Calculated properties

- MgVO3 (space group R-3), spins alternating (10-10) planes: DFT (LDA) net spin moment 0.00 μB/atom
- barium bismuthate (space group P-1): DFT-PBEsol average volume per atom 16.4 Å3/atom; vs experimental value: BaBiO3 (C2/m): volume = 16.51 Å³/atom (diffraction)
- LaAlSe2 (space group Cm), at 1.5 GPa: DFT-r2SCAN optical absorption threshold at 10 per micron 1.418 eV, R(589 nm) 42.93 %, n at 589 nm 3.935, k at 589 nm 1.796, n at 193 nm 1.984, k at 193 nm 2.225
- CaSnS2 (space group P4/nmm), relaxed from the Pmn2_1 phase: DFT-r2SCAN computed minimum direct band gap 0.732 eV
- AlAsSSe3 (space group P1): MACE-MPA-0+D3(BJ) (machine-learned potential) minimum optical phonon frequency ω_min at the Γ point (imaginary modes negative) 53.74 cm^-1
- ordered GeAs0.5P0.5 (space group Amm2): DFT-r2SCAN average volume per atom 19.1 Å3/atom
- ordered Hg0.4Cd0.6Se0.8Te0.2 (space group Imm2), +2% (100) biaxial strain: DFT-PBEsol (remark: doubtful: it relaxed to a cell whose proportions differ from the given one's by over 8%) strain energy per atom 5.117 meV/atom, mean biaxial stress (tension positive) 1.466 GPa
- Pb2ScBiO6 (space group R-3), uniaxial [0001] strain of -0.75%: HSE12 computed E_gap 3.22 eV